First-principles data

ZnMnTe2 (space group P312) by DFT-PBE (remark: not the ground state) -> theoretical bandgap 0.00 eV; vs measured: ZnMnTe2 (alloy, F-43m): optical gap = 2.0 eV (UV-vis-NIR absorption edge)